Computed values

Task: estimate the DFT (PBE) result for BaSnN2C2S2Cl2 (space group Pm, monoclinic) (-1.6% (001) biaxial strain).
Answer: hole effective mass (harmonic mean over directions) 0.902 m_e

Task: estimate the DFT (LDA) result for Zn2SSe (space group R3m).
Answer: hole effective mass (harmonic mean over directions) 0.291 m_e

Q: What does DFT (PBEsol) give for CuMnO2 (space group P-1) (at 2.5 GPa)?
A: The hole effective mass (harmonic mean over directions) is 1.516 m_e and the maximum atom-resolved spin moment is 3.445 μ_B.
Experimentally, CuMnO2 (triclinic, magnetically ordered, P-1) at ambient pressure has an ordered moment of 3.05 μB (powder, for Mn, earlier neutron diffraction).

Q: What does DFT (PBE) give for Tl6SeO6 (space group R-3)?
A: The hole effective mass (harmonic mean over directions) is 1.225 m_e.